DFT results

When C4H6N4O3S2 [No. 2] (3 GPa) is calculated with MACE-MPA-0+D3(BJ) (machine-learned potential), the volume is 10 Å^3/atom. Experimentally, C4H6N4O3S2 (P-1) at ambient pressure has a volume of 10.81 Å³/atom (100 K, diffraction).
We ran PET-OMAD-S (machine-learned potential) on PbMg2Cl6 [No. 162] (-1.5% biaxial strain parallel to (0001)) and found that its volume is 24 Å^3/atom.
When PdNb [No. 123] is calculated with HSE, the volume is 16 Å^3/atom.
We ran PET-OMAD-S (machine-learned potential) on WTaO5 [No. 15] (remark: doubtful: it relaxed to a cell whose proportions differ from the given one's by over 8%) and found that its volume is 12 Å^3/atom.
We ran r²SCAN+rVV10 on PtP [No. 166] and found that its volume is 16 Å^3/atom.
We ran SevenNet-0 (machine-learned potential) on Ni2PtCoSi4 [No. 38] (Amm2 ordered phase, 50% dissimilar pairs) (remark: doubtful: it relaxed to a cell whose proportions differ from the given one's by over 8%) and found that its volume is 12 Å^3/atom.
We ran GGA-PBEsol on Pt6CrNb [No. 123] and found that its volume is 15 Å^3/atom.
When C10H6Te2 [No. 2] is calculated with PET-OMAD-S+D3(BJ) (machine-learned potential), the volume is 12 Å^3/atom. When it is measured, the volume is 13.11 Å³/atom (298 K, diffraction).
We ran HSE on Sn2Cu4SeSTe4 [No. 8] and found that its volume is 26 Å^3/atom.
When PtCo4Mo [No. 216] (+1% biaxial strain parallel to (001)) is calculated with EAM (force field), the volume is 13 Å^3/atom.
We ran PET-OMAD-S+D3(BJ) (machine-learned potential) on phosphorus [No. 166] and found that its volume is 19 Å^3/atom. As measured, P (Cmce) has a volume of 19.03 Å³/atom (293 K, diffraction).
We ran GGA-PBEsol on ScNaO2 [No. 194] and found that its volume is 12 Å^3/atom. Experiment gives ScNaO2 (R-3m) a volume of 11.77 Å³/atom (diffraction).
We ran rVV10 on ScSiSe3 [No. 162] and found that its volume is 25 Å^3/atom.
We ran r²SCAN on Al2Pd2La [No. 129] (+1.5% biaxial strain parallel to (001)) and found that its volume is 20 Å^3/atom.
When TiZr2S4Se2 [No. 8] is calculated with PET-MAD-S 1.6+D3(BJ) (machine-learned potential), the volume is 22 Å^3/atom.
We ran MACE-MPA-0 (machine-learned potential) on MnFe3B4 [C2/c] and found that its volume is 8 Å^3/atom.
When In2NiYb [No. 63] (-1% [010] uniaxial strain) is calculated with MACE-MPA-0 (machine-learned potential), the volume is 21 Å^3/atom. Experimentally, unstrained In2NiYb (Cmcm) has a volume of 21.08 Å³/atom (diffraction).
We ran HSE on Al8V [No. 139] (remark: doubtful) and found that its volume is 16 Å^3/atom.
We ran optB88-vdW on carbon tetrafluoride [No. 36] and found that its volume is 11 Å^3/atom. When CF4 (C2/c) is measured, the volume is 13.32 Å³/atom (diffraction).
When Sn4Ge10SiC [No. 1] (-0.75% biaxial strain parallel to (001)) is calculated with r²SCAN, the volume is 24 Å^3/atom.
We ran MACE-MPA-0 (machine-learned potential) on PtPdCo [No. 44] and found that its volume is 14 Å^3/atom.
We ran r²SCAN on Bi3Hg4Cs [No. 123] and found that its volume is 34 Å^3/atom.
When Sn2CuNi8Ag [No. 156] is calculated with r²SCAN+rVV10, the volume is 12 Å^3/atom.
When cubic TaSrO3 (+3% biaxial strain parallel to (110)) is calculated with r²SCAN, the volume is 14 Å^3/atom.
We ran GGA-PBEsol on Rb4MoS4 [P-43m] and found that its volume is 32 Å^3/atom.
We ran r²SCAN on Fe3Ta [No. 225] and found that its volume is 13 Å^3/atom.
We ran rev-vdW-DF2 on SnMoSeTe3 [P-6m2] and found that its volume is 27 Å^3/atom.
We ran r²SCAN+D3(BJ) on CH7N7O4 [No. 7] (4 GPa) and found that its volume is 8 Å^3/atom. In the lab, CH7N7O4 (Pc) at ambient pressure shows a volume of 9.59 Å³/atom (293 K, diffraction).
When Cs3H2F [No. 63] is calculated with WC, the volume is 29 Å^3/atom.
We ran PBEsol+D3(BJ) on AuCaAs [No. 187] (+2.4% [1-100] uniaxial strain) and found that its volume is 21 Å^3/atom.
When Pt3Fe5 [No. 119] is calculated with MEAM (force field), the volume is 13 Å^3/atom.
We ran r²SCAN on L12 Pd3Cr (+0.8% biaxial strain parallel to (001)) and found that its volume is 15 Å^3/atom.